Calculated properties

Compound & Symmetry & System & Functional & Remark & Result & expt. \\
\hline
Be3Fe & P4/mmm & ε = +1.6% along [110], all other strain components zero & r²SCAN+SOC & not the ground state & density of electronic states g(E) within roughly 0.4 eV on either side of the Fermi level 0.394 states/eV per atom; max. atomic spin moment m_s 1.636 Bohr magnetons; maximum on-site orbital magnetic moment (absolute value) 0.027 Bohr magnetons & - \\
InSc3Sr2O8 & Cm & - & DFT (PBEsol) & - & frequency of the lowest Γ-point optical mode (negative values denote imaginary frequencies) 80.13 cm^-1 & - \\
AlZnNO & Pmc21 & - & GLLB-SC & - & calculated band gap E_g 3.65 eV & - \\
SnCu2Au2Sb & I4mm & - & DFT (r2SCAN) & - & density of electronic states g(E) within roughly 0.2 eV on either side of the Fermi level 0.291 states/eV per atom & - \\
GaCuMg2Se4 & I-42m & - & BEEF-vdW & - & effective mass of electrons 0.14 m₀ & - \\
V2CuO6 & P-1 & -0.5% [001] uniaxial strain & DFT (r2SCAN) & - & frequency of the lowest Γ-point optical mode (negative values denote imaginary frequencies) 104.0 cm^-1 & - \\
ZrPt4Sn & F-43m & - & hybrid DFT (HSE06) & - & density of electronic states g(E) within roughly 0.2 eV on either side of the Fermi level 0.333 states/eV per atom; Hill shear modulus 60.99 GPa; aggregate Young's modulus Y (VRH) 166.9 GPa; elastic stiffness constant C11 271.5 GPa; elastic stiffness constant C12 180.5 GPa; elastic stiffness constant C44 74.22 GPa & - \\
HgBeS2 & P-4m2 & - & vdW-DF3-opt2 & - & effective mass of electrons 0.15 m₀ & - \\
ordered Mg0.5Cd0.25Zn0.25Te & P-4m2 & - & DFT (r2SCAN) & - & calculated smallest direct gap 2.020 eV & - \\
Al3Cu2Ti & P4/mmm & - & DFT (PBEsol) & - & frequency of the lowest Γ-point optical mode (negative values denote imaginary frequencies) 115.2 cm^-1; ρ_ph(300 K) in the ab plane 19.48 μΩ cm; phonon-limited resistivity along the c axis at room temperature 19.76 μΩ cm; dimensionless electron–phonon coupling λ_el-ph 0.370; electronic mean free path ℓ at room temperature 7.120 nm & - \\
GaCoRuZr & F-43m & - & HISS & doubtful & calculated smallest direct gap 0.597 eV & - \\
Y2In2Se3S3 & P1 & - & DFT-LDA & doubtful: it includes the strain energy of another functional's geometry & ΔE_f -1.25 eV per atom & - \\
LiCsTeO4 & F-43m & - & DFT (PBEsol) & - & effective mass of electrons 0.73 m₀ & - \\
Sn2BaO3 & Imma & - & SevenNet-l3i5 (machine-learned potential) & doubtful: it relaxed to a cell whose proportions differ from the given one's by over 8% & frequency of the lowest Γ-point optical mode (negative values denote imaginary frequencies) 47.45 cm^-1 & - \\
AlNaI4 & I-4 & - & r²SCAN+D3(BJ) & doubtful: it relaxed to a cell whose proportions differ from the given one's by over 8% & ΔE_f -1.25 eV per atom & - \\
H3BOF4 & P-1 & at 1.5 GPa & rVV10 & - & frequency of the lowest Γ-point optical mode (negative values denote imaginary frequencies) 87.34 cm^-1 & - \\
CdZn4S3Te2 & R3m & -0.75% biaxial strain in the (11-20) plane & PET-OMAD-S (machine-learned potential) & - & frequency of the lowest Γ-point optical mode (negative values denote imaginary frequencies) 23.33 cm^-1 & - \\
Ti6PdSn & Pm-3 & - & hybrid DFT (HSE06) & - & ΔE_f -0.34 eV per atom & - \\
orthorhombic OsB2 & Pmmn & pressure: 1.5 GPa & hybrid DFT (HSE06) & - & V/N 9.0 Å³ per atom & OsB2 (Pmmn) at ambient pressure: volume = 9.14 Å³/atom (diffraction) \\
Fr2BaSrF6 & Fm-3m & -2% biaxial strain in the (111) plane & HISS & - & calculated band gap E_g 8.34 eV & - \\
ScBrI2 & C2/m & - & HSE06+D3 & - & calculated band gap E_g 2.27 eV & - \\
NbHf2Se2Te4 & P3m1 & +1% [11-20] uniaxial strain & r²SCAN+D3(BJ) & - & avg. transverse strain ε_T -0.211 % & - \\
BaLaNaS3 & Cmcm & - & DFT (r2SCAN) & - & ΔE_f -2.13 eV per atom & - \\
InSe & Pnnm & on the lattice of InS & hybrid DFT (HSE06) & - & calculated band gap E_g 1.39 eV & unstrained InSe (phase not stated): band gap = 1.25 eV \\
ecandrewsite (TiZnO3) & - & +1.5% [0001] uniaxial strain & MS-B86bl & - & V/N 10.7 Å³ per atom & - \\
NiPdCaP2 & I-4m2 & +1.2% [001] uniaxial strain & mTASK & - & density of electronic states g(E) within roughly 0.2 eV on either side of the Fermi level 0.402 states/eV per atom & - \\
VF2Cl2 & P2/c & at 4.5 GPa & optPBE-vdW & - & net spin moment 0.20 μ_B/atom & - \\
GaLi2BS4 & I-4 & - & DFT (r2SCAN) & - & density 2.654 g/cm^3; mean NN distance 2.107 Å; a 5.475 Å; cell length c 9.297 Å; average distance from the Li site to its 4 nearest neighbors 2.434 Å & - \\
Tl2MgCaBr3Cl3 & P1 & - & DFT-LDA & - & reciprocal of the direction-averaged inverse hole effective mass 1.446 m₀ & - \\
beta-GaSe & P63/mmc & - & PET-OMat-S+D3(BJ) (machine-learned potential) & - & frequency of the lowest Γ-point optical mode (negative values denote imaginary frequencies) 18.54 cm^-1 & - \\
RhAgCs2H6 & P-3m1 & - & GW (G0W0 from HSE06) & - & calculated smallest direct gap 4.842 eV & - \\
ordered Sc0.5In0.25Al0.25N & P4mm & - & SCAN & doubtful: it includes the strain energy of another functional's geometry & ΔE_f -1.31 eV per atom & - \\